Calculated properties

With PBEsol, of the electrons alone, we obtain for ScTaO4 [I41md] a refractive index of 2.296 and a birefringence of 0.085.

With r²SCAN, of the electrons alone, at long wavelengths, we obtain for β-copper(I) thiocyanate [P6<sub>3</sub>mc] a refractive index of 2.142 and a birefringence of 0.563.

Calculations on Au<sub>7</sub>Ag<sub>9</sub>S<sub>8</sub> [R-3m] with r²SCAN, of the electrons alone, at long wavelengths yield a refractive index of 3.009 and a birefringence of 0.024.

With r²SCAN, of the electrons alone, at long wavelengths, we obtain for Ti<sub>3</sub>Nd<sub>2</sub>O<sub>9</sub> [Pnma] a refractive index of 2.382 and a birefringence of 0.101.

Calculations on lead(II) oxide [Ibam] with r²SCAN, of the electrons alone, at long wavelengths yield a refractive index of 2.364 and a birefringence of 0.215. When PbO (litharge, P4/nmm) is measured, the refractive index is 2.665. When PbO (massicot, Pbcm) is measured, the size of the birefringence is 0.2.

With r²SCAN, of the electrons alone, at long wavelengths, we obtain for tetragonal tungsten trioxide [P4/ncc] a refractive index of 2.429 and a birefringence of 0.504. As measured, WO3 (P21/c) has a refractive index of 2.3 and a size of the birefringence of 0.42 (single crystal, 298 K, maximum birefringence, modified Chaulnes method).

With r²SCAN, of the electrons alone, at long wavelengths, we obtain for TaCuCl<sub>6</sub> [R-3] a refractive index of 2.531 and a birefringence of 0.118.

Calculations on lanthanum aluminate [I4/mcm] with r²SCAN, of the electrons alone, at long wavelengths yield a refractive index of 2.098 and a birefringence of 0.021. Measurements on LaAlO3 (R-3c) find a refractive index of 2 (at 1240 nm, spectroscopic ellipsometry).

With r²SCAN, of the electrons alone, at long wavelengths, we obtain for boron oxide [I-43d] a refractive index of 1.712 and a birefringence of 0.000. As measured, B2O3 (amorphous) has a refractive index of 1.463 (at 589 nm). As measured, B2O3 (hexagonal, P3121) has a size of the birefringence of 0.033.

Calculations on Ga<sub>2</sub>Sr<sub>3</sub>N<sub>4</sub> [Pnna] with r²SCAN, of the electrons alone, at long wavelengths yield a refractive index of 2.353 and a birefringence of 0.123.

Calculations on 2H-MoTe2 [P63/mmc] with r²SCAN, of the electrons alone, at long wavelengths yield a refractive index of 3.803 and a birefringence of 1.616. In experiments on it, the refractive index is 3.3 (2H, at 1550 nm, along c, spectroscopic ellipsometry) and the size of the birefringence is 1.54 (roughly, negative, for light of 1,550 nm, by spectroscopic ellipsometry, on exfoliated multilayer flakes).

With r²SCAN, of the electrons alone, we obtain for ZnAgLuS<sub>3</sub> [R3m] a refractive index of 2.411 and a birefringence of 0.096.